## rock-salt NaBr (Fm-3m)
revPBE results
calculated min. direct gap: 4.402 eV
measured: band gap 7.1 eV

## wakefieldite (YVO4)
GGA-PBEsol results
incompressibility: 138 GPa
measured: bulk modulus 130 GPa (powder, high-pressure X-ray diffraction in nitrogen)

## ScNi (Pm-3m)
PET-OMAD-S (machine-learned potential) results
longitudinal acoustic velocity (polycrystalline average): 5.528 km s⁻¹
vt (polycrystal): 2.872 km s⁻¹
ΘD (elastic): 386.3 K

## zinc-blende ZnSe (F-43m), +2.4% biaxial strain in the (001) plane
Stillinger-Weber (force field) results
energy relative to the unstrained structure: 7.794 meV atom⁻¹
mean in-plane normal stress in the tension-positive convention: 2.329 GPa

## CaF2-type NiSi2, at 2 GPa
r²SCAN results
electronic density of states near the Fermi level (within about 0.2 eV): 0.268 states/eV per atom
average vF: 6.598 10⁵ m/s
intraband plasma frequency ωp (isotropic average): 5.293 eV
orientationally averaged ρλ figure of merit: 13.90 10⁻¹⁶ Ω m²
measured: NiSi2 (Fm-3m) at ambient pressure: plasma energy 4.6 eV

## KLaS2 (R-3m, No. 166)
GGA-PBEsol results
min. optical phonon freq. at Γ (imag. as negative): 95.10 cm^-1
average lattice thermal conductivity at 300 K: 3.637 W/m-K
κL perpendicular to c at 300 K: 4.516 W/m-K
κL,c(300 K): 1.877 W/m-K
isotopically pure lattice thermal conductivity κ_pure at 300 K, averaged over x, y and z: 3.655 W/m-K

## LiBGeO4 (I-4, No. 82), +0.8% equibiaxial strain in (001)
PET-OMat-S (machine-learned potential) results
energy relative to the unstrained structure: 0.501 meV atom⁻¹
mean in-plane normal stress in the tension-positive convention: 0.981 GPa

## cuprite (Cu2O)
HSE results
calculated min. direct gap: 2.059 eV
measured: band gap 2.17 eV (cuprite, single crystal, 1.2 K, optical absorption)

## zinc-blende AlAs (F-43m), +0.5% uniaxial strain along [111]
HSE06@PBE results
calculated min. direct gap: 2.762 eV
measured: unstrained AlAs (zincblende, F-43m): smallest direct gap 2.95 eV (300 K)

## body-centered tetragonal In, +1% equibiaxial strain in (110)
r²SCAN results
average volume per atom: 26.1 A^3/atom
measured: unstrained In (I4/mmm): volume 26.14 Å³/atom (diffraction)

## NaBiS2 (R-3m, No. 166)
PET-OMat-S (machine-learned potential) results
average volume per atom: 24.4 A^3/atom

## TiMo (Pm-3m, No. 221)
optB88-vdW results
electronic density of states near the Fermi level (within about 0.2 eV): 1.740 states/eV per atom
average vF: 4.128 10⁵ m/s
intraband plasma frequency ωp (isotropic average): 8.419 eV
orientationally averaged ρλ figure of merit: 3.731 10⁻¹⁶ Ω m²

## CrB-type NiB, +1% equibiaxial strain in (001)
rev-vdW-DF2 results
calculated energy gap: 0.00 eV
measured: unstrained NiB (Cmcm): band gap 0 eV (metallic, no gap)

## hexagonal La2O3 (P-3m1, No. 164), under uniaxial strain of +0.5% in the [11-20] direction
HSE06@PBE results
calculated energy gap: 5.71 eV
measured: unstrained La2O3 (hexagonal, P-3m1): band gap 5.8 eV

## AuCd (P63/mmc)
GGA-PBEsol results
min. optical phonon freq. at Γ (imag. as negative): 83.61 cm^-1

## rock salt ZrC (Fm-3m, No. 225)
LDA+SOC results
electronic density of states near the Fermi level (within about 0.2 eV): 0.150 states/eV per atom